Computed values

1. Sn<sub>3</sub>Ge<sub>2</sub>Si (space group P3m1): GFN1-xTB (tight binding) elastic modulus C<sub>44</sub> 20.13 GPa
2. SnZnO<sub>3</sub> (space group R-3), cell parameters taken from ZnGeO<sub>3</sub>: PET-OMat-S (machine-learned potential) elastic modulus C<sub>44</sub> 52.47 GPa
3. Sc2InAlO6 (space group R3): MACE-MPA-0 (machine-learned potential) elastic modulus C<sub>44</sub> 83.70 GPa, ν<sub>VRH</sub> 0.292, polycrystalline longitudinal elastic wave velocity v<sub>l</sub> 7.710 km/s, polycrystalline transverse sound velocity 4.177 km/s, θ<sub>D</sub> from elastic constants 617.1 K
4. Ru (space group Fm-3m): DFT-PBE elastic modulus C<sub>44</sub> 240.4 GPa, ν<sub>VRH</sub> 0.252, polycrystalline longitudinal elastic wave velocity v<sub>l</sub> 6.731 km/s, polycrystalline transverse sound velocity 3.878 km/s, θ<sub>D</sub> from elastic constants 534.0 K [measured: Ru (A3, P63/mmc): Debye temperature = 580 K; Ru (P63/mmc): transverse speed of sound = 3.93 km/s (single crystal, 295 K); Ru (hcp, P63/mmc): Poisson's ratio = 0.25, longitudinal speed of sound = 6530 m/s, or 6.53 km/s (293 K)]
5. AlIn<sub>2</sub>YN<sub>4</sub> (space group I4/mmm): DFT-PBE elastic modulus C<sub>44</sub> 135.1 GPa
6. ordered Mg<sub>0.5</sub>Cd<sub>0.5</sub>O (space group P3m1): MACE-MPA-0 (machine-learned potential) elastic modulus C<sub>44</sub> 23.67 GPa, ν<sub>VRH</sub> 0.352, polycrystalline longitudinal elastic wave velocity v<sub>l</sub> 5.241 km/s, polycrystalline transverse sound velocity 2.503 km/s, θ<sub>D</sub> from elastic constants 343.6 K
7. α-MnS (space group Fm-3m): DFT-r2SCAN (remark: not the ground state) elastic modulus C<sub>44</sub> 46.13 GPa, largest local magnetic moment (spin contribution) 4.456 Bohr magnetons, ν<sub>VRH</sub> 0.260, polycrystalline longitudinal elastic wave velocity v<sub>l</sub> 5.804 km/s, polycrystalline transverse sound velocity 3.306 km/s, θ<sub>D</sub> from elastic constants 419.2 K [measured: C44 = 52 GPa (NaCl structure), ordered moment = 5 μB (α, for Mn, 4.2 K), Debye temperature = 420 K (NaCl structure, from elastic constants, from measured elastic constants)]
8. MoHfN<sub>2</sub> (space group P-3m1): SevenNet-0 (machine-learned potential) elastic modulus C<sub>44</sub> 77.37 GPa, ν<sub>VRH</sub> 0.385, polycrystalline longitudinal elastic wave velocity v<sub>l</sub> 5.793 km/s, polycrystalline transverse sound velocity 2.504 km/s, θ<sub>D</sub> from elastic constants 380.2 K
9. Bi<sub>5</sub>SbSe<sub>3</sub>Te<sub>3</sub> (space group P3m1): GFN1-xTB (tight binding) elastic modulus C<sub>44</sub> 17.48 GPa, ν<sub>VRH</sub> 0.399
10. Tl5Sb4Bi (space group I-4m2): PET-OMAD-S (machine-learned potential) elastic modulus C<sub>44</sub> 20.14 GPa
11. InBa<sub>2</sub>PO<sub>6</sub> (space group P4/mmm): PET-OMat-S (machine-learned potential) elastic modulus C<sub>44</sub> 65.30 GPa
12. Au (space group Fm-3m): DFT-PBE elastic modulus C<sub>44</sub> 26.06 GPa, ν<sub>VRH</sub> 0.438, polycrystalline longitudinal elastic wave velocity v<sub>l</sub> 3.002 km/s, polycrystalline transverse sound velocity 1.001 km/s, θ<sub>D</sub> from elastic constants 129.4 K [measured: C44 = 42 GPa (fcc), Poisson's ratio = 0.42 (fcc, as drawn), longitudinal speed of sound = 3240 m/s (293 K, hard-drawn), transverse speed of sound = 1.2 km/s (polycrystal, 295 K), Debye temperature = 165 K (fcc)]
13. Mn<sub>3</sub>MgNa<sub>2</sub>O<sub>8</sub> (space group R-3m): PET-OMat-S (machine-learned potential) elastic modulus C<sub>44</sub> 34.92 GPa, ν<sub>VRH</sub> 0.312, polycrystalline longitudinal elastic wave velocity v<sub>l</sub> 6.795 km/s, polycrystalline transverse sound velocity 3.548 km/s, θ<sub>D</sub> from elastic constants 525.0 K
14. TaScC<sub>2</sub> (space group R-3m): PET-OMAD-S (machine-learned potential) elastic modulus C<sub>44</sub> 179.8 GPa
15. Ga<sub>2</sub>NAs (space group P3m1): DFT-PBEsol elastic modulus C<sub>44</sub> 43.23 GPa
16. Pb<sub>2</sub>LaNaO<sub>6</sub> (space group P4/mmm): DFT-PBEsol elastic modulus C<sub>44</sub> 33.92 GPa, ν<sub>VRH</sub> 0.321, polycrystalline longitudinal elastic wave velocity v<sub>l</sub> 4.953 km/s, polycrystalline transverse sound velocity 2.541 km/s, θ<sub>D</sub> from elastic constants 344.2 K